First-principles data

According to DFT (PBEsol), a vanadium dopant on a Hf site in cubic HfFe2 (space group Fd-3m) (1 of 8 replaced) (remark: doubtful) has a density of states within about 0.4 eV of the Fermi level of 0.999 states/eV per atom, a spin polarisation near the Fermi level of -12.44 %, a net spin moment of the cell of 23.32 μB and a largest spin moment on one atom of 1.757 μB. According to MACE-MPA-0+D3(BJ) (machine-learned potential), a Ge dopant on an Al site in rhombohedral CdInAlO4 (space group R3m) (1 of 4 replaced) has a substitution energy of 3.32 eV. At the SevenNet-l3i5 (machine-learned potential) level, monoclinic ordered Sn0.25Ge0.75S1.25Se0.75 (space group Cm) shows a volume of 22.8 Å³ per atom. At the DFT-LDA level, Janus PtSSe (space group P3m1) (remark: doubtful: it includes the strain energy of another functional's geometry) shows a formation energy of -0.47 eV per atom. At the PBE+D3(BJ) level, a neutral Se antisite on the S site (site 2 of 3) in trigonal TiMoS3Se (space group P3m1) (relative to the pure elements, supercell of 24 atoms) shows a formation energy of 0.43 eV. According to DFT (PBEsol), Ni2SeS (space group P3m1) has a lattice constant a of 3.522 Å and a lattice constant c of 5.122 Å. At the mBJ level, beta-Si3N4 shows a calculated widest gap near the Fermi level of 5.717 eV and a calculated gap between filled and empty levels of 5.717 eV. Measurements on Si3N4 (amorphous) find a band gap of 5.0 eV (approximate value). According to r2SCAN+D3(BJ), rock-salt CsCl (space group Fm-3m) has a volume of 41.8 Å³ per atom. As measured, CsCl (Fm-3m) has a volume of 43.24 Å³/atom (diffraction). At the PET-OMAD-S (machine-learned potential) level, PdSeS (space group P213) shows a formation energy of -0.29 eV per atom. At the DFT (PBEsol) level, monoclinic Si2GeN4 (space group P21/m) shows a calculated band gap of 3.64 eV. According to DFT (PBEsol), the (111) surface plane of fluorite-type PtAl2 (space group Fm-3m) (3.4 Å thin film) (remark: doubtful) has a density of states within about 0.2 eV of the Fermi level of 0.558 states/eV per atom. According to DFT (PBEsol), the (11-20) surface plane of trigonal Rb2PdC2 (space group P-3m1) (10.7 Å thin film) has a surface energy of 0.31 J/m². At the r2SCAN meta-GGA level, orthorhombic HfSn3O8 (space group Pmmm) shows a calculated widest gap near the Fermi level of 2.357 eV and a calculated gap between filled and empty levels of 2.357 eV. According to HSE06@PBE, a 2D form of rhombohedral ordered In0.5Ga0.5S0.5Se0.5 (space group R3m) (thickness of 2 layers) (remark: doubtful) has an ionization energy of 5.73 eV. According to optB86b-vdW, orthorhombic YScAl2O6 (space group Imm2) (remark: doubtful: it includes the strain energy of another functional's geometry) has a formation energy of -3.52 eV per atom. According to DFT (PBE), rhombohedral ordered Cs0.5Rb0.5O3Cl (space group R3m) has a formation energy of -0.76 eV per atom. At the LDA (VWN) level, a 2D form of hexagonal NbSe2 (space group P63/mmc) (1 layer thick) shows a density of states within about 0.2 eV of the Fermi level of 0.891 states/eV per atom. According to HSE06@PBE, tetragonal ordered Hf0.5Zr0.5SiO4 (space group I-4m2) has a calculated widest gap near the Fermi level of 6.956 eV and a calculated gap between filled and empty levels of 6.956 eV. According to DFT (PBE), In3Ga2P5 (space group I-4m2) has a hole mass (harmonic mean over directions) of 0.142 m_e, a shear modulus (Hill average) of 37.18 GPa, a Young's modulus (Hill average) of 93.82 GPa, an elastic constant C11 of 121.6 GPa and an elastic constant C12 of 25.05 GPa. According to DFT (PBEsol), the (100) surface plane of orthorhombic CoFe (space group Cmmm) (4.2 Å thin film) has a surface energy of 2.99 J/m². At the DFT (PBEsol) level, the (11-20) surface of Ga2Al3As4Sb (space group R3m) (6.1 Å film) shows a surface energy of 0.74 J/m². According to SevenNet-0+D3(BJ) (machine-learned potential), a Se dopant on a P site in orthorhombic In3PAs2 (space group Pmm2) (1 of 4 replaced) has a substitution energy of -0.48 eV. According to PBE+D3(BJ), a 2D form of hexagonal WS2 (space group P63/mmc) (thickness of 2 layers) has a calculated band gap of 1.37 eV. Measurements on WS2 (P63/mmc) find an optical gap of 2.01 eV (nanostructure, 1 layer, photoluminescence). At the DFT (PBEsol) level, cubic Ag2O (space group Pn-3m) shows a volume of 17.3 Å³ per atom. As measured, it has a volume of 17.50 Å³/atom (diffraction). At the DFT (PBE) level, a neutral H monovacancy (next to 1 Fe) in trigonal SrMg2FeH8 (space group P-3m1) (supercell of 36 atoms) shows a mean outward shift of the defect site's first shell of neighbours of 0.005 Å and a largest shift of a host atom of 0.122 Å. According to PBE+D3(BJ), a Bi dopant on a Te site in trigonal ordered SnSSe0.5Te0.5 (space group P3m1) (biaxially strained by -2% in the ordered crystal's own (0001) plane, 1 out of 4) has a substitution energy of -0.13 eV. At the DFT (PBEsol) level, a neutral Al monovacancy (4-fold site) in trigonal CaAl2CGe (space group P3m1) (relative to the pure elements, supercell of 30 atoms) (remark: doubtful: it includes the strain energy of another functional's geometry) shows a formation energy of 0.80 eV. At the DFT (PBE) level, the (10-10) surface of wurtzite GaN (space group P63mc) (13.9 Å film) shows a surface energy of 1.56 J/m². At the PBE+D3(BJ) level, a neutral Hf interstitial in HfZrS4 (space group P-3m1) (24-atom cell, from the pure elements) (remark: doubtful) shows a formation energy of -2.10 eV. At the optB86b-vdW level, a slab model of the (001) surface of Al2Cu (≈13-Å-thick layer, film plane {111} in the underlying cubic frame, outermost Cu exchanged for Rh) shows a work function of 4.55 eV. According to DFT (PBEsol), a (100) film of BaMgGe (about 12 Å thick) (remark: doubtful) has a density of states within about 0.2 eV of the Fermi level of 0.273 states/eV per atom. According to PBE+D3(BJ), a sheet of Ta2NiS5 (space group Cmcm) (1 layer) has a mean distance to the nearest neighbour of 2.345 Å, a height between the outermost atoms of 4.170 Å, a lattice constant a of 3.368 Å and a lattice constant b of 14.97 Å.